DFT results

We ran r2SCAN+rVV10 on KMn4AsTe3 in I4mm, No. 107 and found that its volume is 26.8 Å³/atom.

When Li2AuF6 in P4_2/mnm, No. 136 is calculated with r²SCAN, the volume is 11.5 Å³/atom.

When LiLaS2 in Pnma is calculated with r²SCAN, the formation energy is -2.16 eV/atom.

When Gd2Sb in I4/mmm, No. 139 is calculated with GGA-PBE, the net magnetic moment is 5.08 μB/atom.

We ran r²SCAN on GdTaN2 in P6_3/mmc, No. 194 and found that its bulk modulus is 254 GPa.

When NiPt2B in C2/m, No. 12 is calculated with r²SCAN, the volume is 12.2 Å³/atom.

We ran r²SCAN on EuCuAs in P6_3/mmc, No. 194 and found that its density is 7.65 g/cm³, its energy above competing phases is -73 meV/atom, its cohesive energy is 3.96 eV/atom and its states at Fermi level is 0.32 per eV per atom.

When MnTe (manganese telluride) in F-43m, No. 216 is calculated with r²SCAN, the density is 4.82 g/cm³ and the cohesive energy is 3.34 eV/atom. Experimentally, MnTe (P63/mmc) has a cohesive energy of 585 kJ/mol (heats of formation). Experimentally, MnTe (α, NiAs type, P63/mmc) has a density of 6.08 g/cm³ (293 K, X-ray unit cell volume).

When MgNi2Be in P4/mmm, No. 123 is calculated with r²SCAN, the bulk modulus is 134 GPa.

When NaBF4 (sodium tetrafluoroborate) in C222_1, No. 20 is calculated with GGA-PBE, the formation energy is -2.92 eV/atom. In experiments on NaBF4 (Cmcm), the formation enthalpy is -1844 kJ/mol (298.15 K, National Bureau of Standards critical evaluation of thermochemical measurements).

When Cs6Fe2Ge5Sb7 in P3m1, No. 156 is calculated with the learned potential PET-OMATPES, at its own relaxed structure and not DFT's, the volume in a learned potential, at its own relaxed structure is 34.26 Å³ per atom, the formation energy in a learned potential, at its own relaxed structures is -0.257 eV per atom and the energy above rivals in a learned potential, at its own relaxed structures is 123 meV per atom.

When Cs2PdI6 in I4/mmm, No. 139 is calculated with r2SCAN+rVV10, the mass that the first step gives off as I is 22.4 %.

When KH3 in Cmcm is calculated with GGA-PBE, the volume is 14.7 Å³/atom.

When AgPdCrF6 in P42nm is calculated with r2SCAN+U, the largest altermagnetic splitting is 0.11 eV, the mean altermagnetic splitting is 0.020 eV and the lead of the best altermagnetic order over the best other is 2.6 meV per magnetic atom.

When Ti3Ta5Ru8 in Pm-3m, No. 221 is calculated with GGA-PBE, the bulk modulus is 239 GPa.

We ran r2SCAN+U on FeTiO3 (iron(II) titanate) in P-1, No. 2 and found that its largest atomic moment is 3.42 μB, its magnetisation is 0.00 T and its lead of parallel spins over the best other order is -2 meV per magnetic atom. As measured, FeTiO3 (ilmenite, R-3) has an ordered moment of 4 μB (for Fe).

We ran r2SCAN+U on CoBrCl in I2_12_12_1, No. 24 and found that its density is 3.36 g/cm³ and its energy above competing phases is 36 meV/atom.

When CaIr4Ga4 in P4/mmm, No. 123 is calculated with r²SCAN, the shear modulus is 78 GPa and the Young's modulus is 201 GPa.

When La2CdO4 in C2/m is calculated with r²SCAN, the density is 6.13 g/cm³, the energy above competing phases is 41 meV/atom and the cohesive energy is 5.85 eV/atom.

When Na4Co3FeO8 in R-3m, No. 166 is calculated with r2SCAN+U, the formation energy is -1.54 eV/atom.

We ran r2SCAN+rVV10 on Mg2P2Se6 in R-3, No. 148 (spin polarisation off) and found that its density is 4.07 g/cm³ and its cohesive energy is 3.42 eV/atom.

When CsMoCl3 in Cmcm, No. 63 is calculated with HSE, the band gap by HSE06 is 2.05 eV.

When ordered Mg0.625Hg0.375 in P6_3/mcm, No. 193 is calculated with GGA-PBE, the net magnetic moment is 0.00 μB/atom.

When ordered Sr0.5Ca0.5F2 in R-3m, No. 166 is calculated with r²SCAN, the volume is 14.8 Å³/atom.